Simulation summary

BiCdP (space group C2)
functional: PET-OMat-S (machine-learned potential)
energy of formation: 0.06 eV/atom

C4H12P10S8 (space group P-1)
functional: rVV10
longest distance from P to its first shell of neighbours: 2.228 Å

AgPtSr2 (space group R3m)
functional: PBEsol
volume: 33.7 Å³/atom

Mg2Hg2SSe3 (space group P3m1)
functional: PBEsol
volume: 26.7 Å³/atom

Ga2AlN2As (space group P3m1)
functional: PET-MAD-S 1.6 (machine-learned potential)
bulk modulus: 130 GPa

CHBr3 (space group P63), 3 GPa
functional: r2SCAN+D3(BJ)
mean electron mass: 0.90 m_e

Ni2PdIn4 (space group R-3m)
functional: SevenNet-0 (machine-learned potential)
volume: 19.5 Å³/atom

Al2Li3PdZr2 (space group P3m1)
functional: HSE06
remark: doubtful: this method may have relaxed the cell to another structure than the given one
volume: 17.8 Å³/atom

Pb5Ba3O8 (space group I4mm)
functional: DD-r2SCANH
calculated band gap: 2.72 eV

Fe3Pd (space group Pmmn)
functional: EAM (force field)
volume: 12.6 Å³/atom
experimental value: Fe3Pd (Pm-3m): volume 13.91 Å³/atom (diffraction)

PH4Br (space group P4/nmm)
functional: r2SCAN+D3(BJ)
volume: 12.6 Å³/atom

V2WS2Se4 (space group P3m1), FM state
functional: HSE06+D3(BJ)
largest spin moment on one atom: 1.253 μB

Sn3Si2GeN8 (space group Cm)
functional: r2SCAN+D3(BJ)
calculated band gap: 1.67 eV

MnLi2Cl4 (space group I-42m), all spins aligned parallel
functional: PBEsol
largest spin moment on one atom: 4.332 μB

Ti3Mo4 (space group I4/mmm), at 2.5 GPa
functional: vdW-DF2
calculated band gap: 0.00 eV

RuNiF6 (space group P312), -2% [1-100] uniaxial strain
functional: MACE-MPA-0 (machine-learned potential)
volume: 12.0 Å³/atom

AlGa3In4Sb8 (space group P-4m2)
functional: HSE06
remark: doubtful
extinction coefficient at 589 nm: 0.888
refractive index at 193 nm: 0.791

Cu3AgPd2 (space group I4/mmm)
functional: PBEsol
volume: 13.3 Å³/atom

PuAl3 (space group Pm-3m)
functional: PBEsol
energy of formation: -0.41 eV/atom
experimental value: PuAl3 (phase not stated): formation enthalpy -180.8 kJ/mol

PtCrF6 (space group P-1), spins antiparallel between neighbouring (001) planes
functional: SOGGA
remark: doubtful: the run may have ended in a false, metastable or unconverged electronic or spin state
net moment: 0.00 μB/atom

Pt7Ni (space group I4/mmm)
functional: SevenNet-l3i5 (machine-learned potential)
remark: not the ground state
elastic Debye temperature: 251.1 K

ZnCa2O3 (space group Immm)
functional: PBEsol
remark: without LO-TO splitting
top optical phonon: 464 cm-1

IrSnSr2O6 (space group C2/m)
functional: AM05
net moment: 0.06 μB/atom

Cu3Pt (space group Pmm2)
functional: LDA
remark: doubtful: it includes the strain energy of another functional's geometry
energy of formation: -0.06 eV/atom
experimental value: Cu3Pt (Pm-3m): formation enthalpy -43.19 kJ/mol (powder, direct synthesis calorimetry)

InNi2 (space group Pnma), +1.5% [001] uniaxial strain
functional: AM05
density of states within about 0.4 eV of the Fermi level: 0.825 states/eV per atom

CaPd5AlGa (space group I4mm)
functional: SCAN
remark: doubtful: it includes the strain energy of another functional's geometry
energy of formation: -0.79 eV/atom

Hf6Zn4CdSi (space group Cmmm)
functional: PET-MAD-S 1.6 (machine-learned potential)
bulk modulus: 112 GPa

Au6PdTi (space group C2/m), -1% [100] uniaxial strain
functional: SevenNet-0 (machine-learned potential)
energy relative to the unstrained cell: 0.251 meV/atom
uniaxial stress, positive in tension: -0.469 GPa

TlCuO (space group P21/m)
functional: PBEsol
calculated band gap: 0.00 eV

Ag4Y3LaO4 (space group I4mm), -1% biaxial strain parallel to (100)
functional: r²SCAN
density of states within about 0.4 eV of the Fermi level: 0.196 states/eV per atom
energy relative to the unstrained cell: 2.124 meV/atom
mean in-plane stress, positive in tension: -1.664 GPa

TaNbP2 (space group Pc)
functional: PET-MAD-S 1.6 (machine-learned potential)
volume: 15.9 Å³/atom

AgPd6Hf (space group Amm2)
functional: r²SCAN
energy of formation: -0.49 eV/atom